First-principles data

We ran r2SCAN+U on CaLa2CoO6 (P21/c) and found that its theoretical volume deformation potential of the minimum direct band gap is 1.95 eV, its volume dependence of the magnetic moment, ∂ln m/∂ln V is 1.74 and its bulk modulus is 144 GPa. When CsMnGa2(PO4)3·2H2O (C2/c) is calculated with r2SCAN+U, the theoretical volume deformation potential of the minimum direct band gap is -1.47 eV, the volume dependence of the magnetic moment, ∂ln m/∂ln V is 0.00 and the bulk modulus is 76.6 GPa. We ran r2SCAN+U on CoCr2TiO6 (R3) and found that its theoretical volume deformation potential of the minimum direct band gap is 0.71 eV, its volume dependence of the magnetic moment, ∂ln m/∂ln V is 0.24 and its bulk modulus is 215 GPa. We ran r2SCAN+rVV10 on CsPbPS4 (Pnma) and found that its theoretical volume deformation potential of the minimum direct band gap is 2.39 eV and its bulk modulus is 19.5 GPa. When CoTiF6 (R-3) is calculated with r2SCAN+U, the theoretical volume deformation potential of the minimum direct band gap is 0.54 eV, the volume dependence of the magnetic moment, ∂ln m/∂ln V is 0.00 and the bulk modulus is 15.6 GPa. When ZnMnCr2F8 (C2/m) is calculated with r2SCAN+U, the theoretical volume deformation potential of the minimum direct band gap is 1.22 eV, the volume dependence of the magnetic moment, ∂ln m/∂ln V is 0.07 and the bulk modulus is 91.7 GPa. We ran r²SCAN on Bi3O3(AsO4) (R3m) and found that its theoretical volume deformation potential of the minimum direct band gap is 1.28 eV and its bulk modulus is 46.2 GPa. We ran r²SCAN on Zn2VIO7 (Pc) and found that its theoretical volume deformation potential of the minimum direct band gap is 1.24 eV and its bulk modulus is 76.9 GPa. We ran r2SCAN+U on BaMn2O(PO4)2 (C2) and found that its theoretical volume deformation potential of the minimum direct band gap is -1.96 eV, its volume dependence of the magnetic moment, ∂ln m/∂ln V is 0.09 and its bulk modulus is 56.4 GPa. When Ba4ZrV3O12 (C2) is calculated with r2SCAN+U, the theoretical volume deformation potential of the minimum direct band gap is 1.16 eV, the volume dependence of the magnetic moment, ∂ln m/∂ln V is 1.05 and the bulk modulus is 122 GPa. We ran r2SCAN+U on Ti4V2O9 (Cc) and found that its theoretical volume deformation potential of the minimum direct band gap is 0.94 eV, its volume dependence of the magnetic moment, ∂ln m/∂ln V is 0.58 and its bulk modulus is 197 GPa. We ran r2SCAN+rVV10 on Sr2Hf3S8 (C2/m) and found that its theoretical volume deformation potential of the minimum direct band gap is 1.52 eV and its bulk modulus is 57.8 GPa. When CoGaWO6 (P42nm) is calculated with r2SCAN+U, the theoretical volume deformation potential of the minimum direct band gap is -3.09 eV and the bulk modulus is 240 GPa. We ran r²SCAN on CaBi6O4(PO4)4 (P-1) and found that its theoretical volume deformation potential of the minimum direct band gap is -2.85 eV and its bulk modulus is 68.9 GPa. We ran r2SCAN+rVV10 on Sr6P3N (R-3) and found that its theoretical volume deformation potential of the minimum direct band gap is 1.64 eV and its bulk modulus is 31.5 GPa. When SbO2 (C2/c) is measured, the bulk modulus is 105 GPa (powder, 296 K, synchrotron XRD in a diamond anvil cell). We ran r²SCAN on clinocervantite (SbO2) and found that its theoretical volume deformation potential of the minimum direct band gap is -5.65 eV and its bulk modulus is 95.4 GPa. We ran r2SCAN+rVV10 on Y2ZrS5 (Cmcm) and found that its theoretical volume deformation potential of the minimum direct band gap is 2.50 eV and its bulk modulus is 59.9 GPa. When Li2MnSnS4 (Pc) is calculated with r²SCAN, the theoretical volume deformation potential of the minimum direct band gap is -0.39 eV, the volume dependence of the magnetic moment, ∂ln m/∂ln V is 0.04 and the bulk modulus is 38.9 GPa. When Y(ClO4)3 (P63/m) is calculated with r²SCAN, the theoretical volume deformation potential of the minimum direct band gap is -2.94 eV and the bulk modulus is 31.8 GPa. When Pb2MgTeO6 (Fm-3m) is calculated with r²SCAN, the theoretical volume deformation potential of the minimum direct band gap is -7.44 eV and the bulk modulus is 138 GPa. We ran r2SCAN+U on BaV2MoO8 (C2/m) and found that its theoretical volume deformation potential of the minimum direct band gap is 1.09 eV, its volume dependence of the magnetic moment, ∂ln m/∂ln V is 0.18 and its bulk modulus is 71.0 GPa. When BeCdSn2As4 (I-42m) is calculated with r2SCAN+rVV10, the theoretical volume deformation potential of the minimum direct band gap is -3.85 eV and the bulk modulus is 64.5 GPa. When Fe2P5O15 (Pc) is calculated with r2SCAN+U, the theoretical volume deformation potential of the minimum direct band gap is 0.81 eV, the volume dependence of the magnetic moment, ∂ln m/∂ln V is 0.03 and the bulk modulus is 68.3 GPa. We ran r2SCAN+U on KNiP3O9 (R3) and found that its theoretical volume deformation potential of the minimum direct band gap is -1.82 eV, its volume dependence of the magnetic moment, ∂ln m/∂ln V is -0.01 and its bulk modulus is 40.7 GPa. We ran r²SCAN on GaAlF6 (R-3) and found that its theoretical volume deformation potential of the minimum direct band gap is -4.43 eV and its bulk modulus is 37.8 GPa. Experiment gives PbZr0.5Ti0.5O3 (alloy) a bulk modulus of 76 GPa (ceramic, sample possibly porous). When Pb2ZrTiO6 (R3m) is calculated with r²SCAN, the theoretical volume deformation potential of the minimum direct band gap is 1.41 eV and the bulk modulus is 129 GPa. When C12H8Br2CoN4 (P-1) is calculated with r2SCAN+rVV10, the theoretical volume deformation potential of the minimum direct band gap is 2.09 eV, the volume dependence of the magnetic moment, ∂ln m/∂ln V is 0.04 and the bulk modulus is 10.4 GPa. We ran r²SCAN on Er3GaS6 (Cmc21) (remark: 4f levels left out) and found that its theoretical volume deformation potential of the minimum direct band gap is 2.61 eV and its bulk modulus is 72.6 GPa. When SrV10O15 (Cmce) is calculated with r2SCAN+U, the theoretical volume deformation potential of the minimum direct band gap is 0.77 eV, the volume dependence of the magnetic moment, ∂ln m/∂ln V is 0.34 and the bulk modulus is 172 GPa. When CoAs2O4 (P42/m) is calculated with r2SCAN+U, the theoretical volume deformation potential of the minimum direct band gap is 2.93 eV, the volume dependence of the magnetic moment, ∂ln m/∂ln V is 0.01 and the bulk modulus is 65.1 GPa. When Ba2LaBiO6 (P21/c) is calculated with r²SCAN, the theoretical volume deformation potential of the minimum direct band gap is -6.78 eV and the bulk modulus is 115 GPa. When WMo3Se2S6 (P-6m2) is calculated with r2SCAN+rVV10, the theoretical volume deformation potential of the minimum direct band gap is -2.07 eV and the bulk modulus is 40.3 GPa.